| compound | symmetry | system | experiment | functional | remark | result |
|---|---|---|---|---|---|---|
| Y₄Ag₄Se₃STe₄ | Pm, monoclinic | +1.8% shear strain between [001] and [010] | - | r2SCAN+D3(BJ)-ATM | doubtful | m_e* 0.56 m0 |
| WNb₅Al₂ | P-4m2, tetragonal | - | - | PET-OMat-S (machine-learned potential) | - | lowest ω_opt(Γ) (< 0 if imaginary) 59.59 cm-1 |
| Ti₅Ir | C2/m, monoclinic | - | - | r²SCAN | - | volumetric mass density 7.374 g/cc; average nearest-neighbor distance 2.682 angstrom; a-axis length 10.12 angstrom; b-axis length 3.064 angstrom; c-axis lattice parameter 6.664 angstrom; β (conventional cell) 109.8 degrees |
| Pt₃Au₂Ga₂ | R-3m, rhombohedral | - | - | r²SCAN | - | lowest ω_opt(Γ) (< 0 if imaginary) 60.16 cm-1 |
| LuIn₄ | P2₁/m, monoclinic | - | - | HSE | doubtful: it includes the strain energy of another functional's geometry | E_f -0.26 eV per atom |
| α-nickel molybdate | C2/m, monoclinic | +1.6% biaxial strain in the (100) plane | unstrained NiMoO4 (C2/m): ordered moment = 1.45 μB (for Ni, 1.5 K, neutron powder diffraction) | B3PW91 | - | maximum local spin moment 1.706 μB |
| SrY₄Ag₅ | P4/mmm, tetragonal | - | - | PET-OMat-S (machine-learned potential) | - | E_f -0.33 eV per atom |
| RhNiPt₂Al₄ | Imm2, orthorhombic | -1.6% uniaxial strain along [010] | - | GGA-PBEsol | - | average volume per atom 13.4 Å3/atom |
| Pt₃HgIn₂ | P4/mmm, tetragonal | - | - | HSE | - | D(E) averaged from about 0.2 eV below to about 0.2 eV above E_F 0.287 states/eV per atom |
| BaK₂GeSSe₃ | P1, triclinic | - | - | BEEF-vdW | - | orientationally averaged effective hole mass (harmonic average) 1.524 m0 |
| InGa2NAsP | Pm | Pm order with 67% unlike pairs | - | rMS-RPBEl | doubtful: it includes the strain energy of another functional's geometry | E_f -0.13 eV per atom |
| cubic sodium selenoantimonate | - | at 1.5 GPa | - | GGA-PBEsol | doubtful | mean electronic dielectric constant ε_∞ 7.120; directionally averaged long-wavelength refractive index 2.668 |
| SrMg2Ir4Si4 | I-42m | at 7.5 GPa | - | r²SCAN | - | volumetric strain -4.470 % |
| potassium gold(III) chloride | C2/c, monoclinic | - | - | SCAN+rVV10 | - | computed lowest direct band-gap energy E_dir 2.317 eV |
| Co₄MnVS₈ | R3m, rhombohedral | - | - | PET-OMat-S (machine-learned potential) | - | E_f -0.51 eV per atom |
| Cs₂Ag₂HfS₄ | C222, orthorhombic | - | - | GW (G₀W₀@HSE06) | - | computed lowest direct band-gap energy E_dir 4.090 eV |
| Mn₃WO₆ | R-3, rhombohedral | -1% uniaxial strain along [11-20] | unstrained Mn3WO6 (Ni3TeO6-type, R3): ordered moment = 4.4 μB (for Mn, 5 K, neutron powder diffraction) | rSCAN | not the ground state | maximum local spin moment 4.482 μB |
| KRb₃Li₄Te₄ | I4mm, tetragonal | -1% biaxial strain in the (001) plane | - | GGA-PBEsol | - | strain energy 0.678 meV atom⁻¹; average of the two in-plane principal stresses (tension taken as positive) -0.361 GPa |
| CoCu | Pm-3m, cubic | at 10 GPa | - | PBEsol+DMFT | - | largest paramagnetic-state d-shell local moment at long times 1.039 μB; largest instantaneous d-electron local moment 1.636 μB; quasiparticle mass enhancement factor m*/m_b 2.757 |
| stannite-type CuMn2InSe4 | I-42m | +0.5% uniaxial strain along [110] | - | HSE | - | m_e* 0.20 m0 |
| CrPt | Pmma | -3% biaxial strain in the (001) plane | - | SevenNet-l3i5 (machine-learned potential) | - | strain energy 35.12 meV atom⁻¹; average of the two in-plane principal stresses (tension taken as positive) -13.94 GPa |
| VW₈ | I4/mmm, tetragonal | - | - | SevenNet-0 (machine-learned potential) | - | average volume per atom 16.0 Å3/atom |
| CaTi2O5 | P-1 | - | - | r2SCAN0 | - | computed E_gap 5.54 eV |
| Y₃NbO₇ | Cmcm, orthorhombic | +1.6% biaxial strain in the (001) plane | - | HSE | - | computed E_gap 4.46 eV |
| MgHf3N | Pm-3m | - | - | WC | - | compression modulus 148 GPa |
| InSb₃S₂Te₄ | Pm, monoclinic | - | - | HSE06+D3 | - | d_min(In–first shell) 2.522 angstrom; longest In bond length in the first coordination shell 3.511 angstrom |
| VPt₂Se₅Te | P3m1, trigonal | - | - | DFT-LDA | doubtful: it includes the strain energy of another functional's geometry | E_f -0.35 eV per atom |
| Ti₂SiCrC₄ | P3m1, trigonal | on the lattice of Ti2SiMoC4 | - | PBEsol+DMFT | - | largest paramagnetic-state d-shell local moment at long times 1.917 μB; largest instantaneous d-electron local moment 2.519 μB |
| Pb5S2SeTe2 | R-3m | - | - | PET-MAD-S 1.6 (machine-learned potential) | - | E_f -0.61 eV per atom |
| anatase (titania) | - | +3.38% shear strain between [001] and [100] | unstrained TiO2 (anatase, I41/amd): hole mass = 0.8 m_e (298 K) | mBEEF | - | orientationally averaged effective hole mass (harmonic average) 1.543 m0; strain energy 1.997 meV atom⁻¹; shear stress τ 1.868 GPa |
| Ca₂Pt₂In | C2/c, monoclinic | +0.5% biaxial strain in the (100) plane | - | r²SCAN | - | D(E) averaged from about 0.2 eV below to about 0.2 eV above E_F 0.319 states/eV per atom; strain energy 0.401 meV atom⁻¹; average of the two in-plane principal stresses (tension taken as positive) 0.556 GPa |
| MoAu₄ | I4/mmm, tetragonal | - | - | r²SCAN | - | computed E_gap 0.00 eV |